Computed values

Ga2WN4 [Fd-3m] | hybrid DFT (HSE06) | calculated smallest direct gap 3.16 eV
BeGaAsTe [R3m] | DFT (r2SCAN) | calculated smallest direct gap 1.29 eV | calculated band gap including spin-orbit coupling 1.10 eV
Ba2Sr2ZrW3O6N6 [C2] | hybrid DFT (HSE06) | calculated smallest direct gap 1.64 eV | calculated band gap including spin-orbit coupling 1.61 eV
KSnPS4 [P2_1] | hybrid DFT (HSE06) | calculated smallest direct gap 2.78 eV | calculated band gap including spin-orbit coupling 2.70 eV
Ac2MgSiN4 [P3_121] | hybrid DFT (HSE06) | calculated smallest direct gap 3.11 eV | calculated band gap including spin-orbit coupling 3.04 eV
Mg3Al2N4 [P6_3/mmc] | hybrid DFT (HSE06) | calculated smallest direct gap 3.30 eV | mass per unit volume 2.97 g/cm³ | E_hull (compound itself excluded from the hull) 63 meV/atom; vs experimental value: Mg3Al2N4 (hexagonal): density = 3.05 g/cm³
(C6H10N2)Br2 [P-1] | hybrid DFT (HSE06) | calculated smallest direct gap 4.86 eV | calculated band gap including spin-orbit coupling 4.71 eV
GaAlN2 [Pmc21] | hybrid DFT (HSE06) | calculated smallest direct gap 4.38 eV
Sr3IrO6 [R-3] | hybrid DFT (HSE06) | calculated smallest direct gap 2.22 eV
Na5VWSe8 [C2] | hybrid DFT (HSE06) | calculated smallest direct gap 1.48 eV
Na2Ba3O4 [P-3m1] | hybrid DFT (HSE06) | calculated smallest direct gap 4.37 eV
InPO4 [I4_1/a] | DFT (r2SCAN) | calculated smallest direct gap 3.49 eV
ordered Hg0.5Zn0.5BeTe2 [I-4] | hybrid DFT (HSE06) | calculated smallest direct gap 2.21 eV | calculated band gap including spin-orbit coupling 1.84 eV
KZn15S15Cl [Pm] | r2SCANh | calculated smallest direct gap 3.20 eV | mass per unit volume 3.87 g/cm³ | E_hull (compound itself excluded from the hull) 74 meV/atom
CaSnSe2 [I4_1/amd] | hybrid DFT (HSE06) | calculated smallest direct gap 0.96 eV | calculated band gap including spin-orbit coupling 0.85 eV
GeS2 [P2_1/m] | hybrid DFT (HSE06) | calculated smallest direct gap 0.73 eV
Hg3W8S16 [P-3m1] | hybrid DFT (HSE06) | calculated smallest direct gap 2.27 eV
Zn3BeSe4 [P-4m2] | hybrid DFT (HSE06) | calculated smallest direct gap 2.94 eV
TlCuGaO4 [P2_1/m] | hybrid DFT (HSE06) | calculated smallest direct gap 1.37 eV
BaSrScWO5N [Imm2] | DFT (r2SCAN) | calculated smallest direct gap 2.40 eV
LaYAl2O6 [Pmc21] | hybrid DFT (HSE06) | calculated smallest direct gap 6.40 eV
Rb2MgHfS4 [P2/c] | hybrid DFT (HSE06) | calculated smallest direct gap 3.03 eV | calculated band gap including spin-orbit coupling 2.98 eV
NbVO5 [Pnma] | hybrid DFT (HSE06) | calculated smallest direct gap 3.98 eV
2H-SiC | hybrid DFT (HSE06) | calculated smallest direct gap 5.06 eV | mass per unit volume 3.24 g/cm³ | E_hull (compound itself excluded from the hull) -273 meV/atom; vs experimental value: density = 3.2 g/cm³ (2H wurtzite, single crystal, X-ray density, X-ray diffraction); SiC (3C, F-43m): smallest direct gap = 6.0 eV (298 K)
BiMg4Se2I [I-4] | hybrid DFT (HSE06) | calculated smallest direct gap 2.01 eV
HfSe2S [P2_1/m] | hybrid DFT (HSE06) | calculated smallest direct gap 1.47 eV | calculated band gap including spin-orbit coupling 1.20 eV
beta-InSe [P6_3/mmc] | hybrid DFT (HSE06) | calculated smallest direct gap 1.20 eV | calculated band gap including spin-orbit coupling 1.17 eV; vs experimental value: band gap = 1.27 eV (300 K, optical absorption), band gap = 1.34 eV (12 K, photoluminescence)
Cu3PS4 [Pmn2_1] | hybrid DFT (HSE06) | calculated smallest direct gap 2.52 eV | mass per unit volume 4.13 g/cm³ | E_hull (compound itself excluded from the hull) -92 meV/atom
HgTe4 [P3_121] | hybrid DFT (HSE06) | calculated smallest direct gap 1.30 eV
RbInSe2 [C2/c] | hybrid DFT (HSE06) | calculated smallest direct gap 2.55 eV | calculated band gap including spin-orbit coupling 2.41 eV
Hf2Ta2O9 [Ima2] | hybrid DFT (HSE06) | calculated smallest direct gap 4.25 eV
BaMgO2 [P3121] | hybrid DFT (HSE06) | calculated smallest direct gap 4.88 eV | calculated band gap including spin-orbit coupling 4.75 eV | mass per unit volume 4.76 g/cm³ | E_hull (compound itself excluded from the hull) 43 meV/atom